DFT results

PBEsol0 run on rubidium tellurate (I4/mmm) finished: theoretical direct gap E_g,dir = 4.421 eV
GW (G0W0 from r²SCAN) run on SrYScTe4 (P2/m), (001) in-plane biaxial strain of +0.8% finished: theoretical direct gap E_g,dir = 1.772 eV
HSE run on Cd2HgS3 (P63mc) finished: theoretical direct gap E_g,dir = 1.411 eV
DSH run on MgCdHgZnSe4 (Pm) finished: theoretical direct gap E_g,dir = 2.096 eV
DD-PBE0 run on Na3LiSe2 (P-4m2) finished: theoretical direct gap E_g,dir = 3.848 eV
GGA-PBEsol run on CdZnGeSe4 (I-4), uniaxial strain ε = -1.2% along [100] finished: theoretical direct gap E_g,dir = 0.803 eV
HSE run on ordered Si0.5Ge0.5O2 (P1), at p = 2 GPa finished: theoretical direct gap E_g,dir = 6.544 eV
HSE run on KBiO2 (C2/c) finished: theoretical direct gap E_g,dir = 2.656 eV
r²SCANh run on ordered Ga0.6Al0.4N (I-4m2), at p = 2 GPa finished: theoretical direct gap E_g,dir = 3.752 eV [experimental value: Ga0.6Al0.4N (alloy, wurtzite, P63mc): band gap 4.22 eV (film, 295 K, optical transmission)]
B3PW91 run on In6As5Sb (Pmm2) (remark: doubtful) finished: theoretical direct gap E_g,dir = 0.554 eV
HSE run on hexagonal sodium phosphide (P63/mmc) finished: theoretical direct gap E_g,dir = 1.103 eV
TASK run on ordered Na0.5Li0.5AuF4 (C2/m), +3.6% (001) biaxial strain, out-of-plane dimension fixed finished: theoretical direct gap E_g,dir = 3.077 eV
HSE run on GeSi2 (P-3m1), (0001) in-plane biaxial strain of -0.5% finished: theoretical direct gap E_g,dir = 2.010 eV
HSE run on CdHgZn3Te5 (R3m) finished: theoretical direct gap E_g,dir = 1.214 eV
HSE run on ordered Ba0.5Ca0.5Te (P4/mmm) finished: theoretical direct gap E_g,dir = 2.322 eV
M05 run on ordered W0.25Mo0.75S1.5Te0.5 (P3m1) finished: theoretical direct gap E_g,dir = 2.416 eV
PBE0 run on sodium hydrogen sulfide (I4/m), (001) in-plane biaxial strain of +1.2% finished: theoretical direct gap E_g,dir = 4.667 eV
HSE run on Rb2HOCl (P21/m) finished: theoretical direct gap E_g,dir = 5.261 eV
HSE06+D3 run on H5NI2 (Imm2) finished: theoretical direct gap E_g,dir = 4.678 eV
HSE run on ordered Cd0.75Zn0.25S0.25Te0.75 (R3m), (11-20) in-plane biaxial strain of -1.5% finished: theoretical direct gap E_g,dir = 1.162 eV, strain energy per atom = 3.470 meV atom⁻¹, mean in-plane stress σ_∥ (positive = tensile) = -1.194 GPa
DD-r²SCANH run on BaSiTeO6 (P-6c2) finished: theoretical direct gap E_g,dir = 7.195 eV
GGA-PBEsol run on Al2BP2As (P3m1), (0001) in-plane biaxial strain of +0.5% finished: theoretical direct gap E_g,dir = 1.169 eV
HSE run on ordered Sn0.5Ge0.5S0.25Te0.75 (R3m), (0001) in-plane biaxial strain of -1.5% finished: theoretical direct gap E_g,dir = 0.798 eV
HSE run on zinc titanium nitride (P3m1), using the ZnHfN2 cell parameters finished: theoretical direct gap E_g,dir = 2.255 eV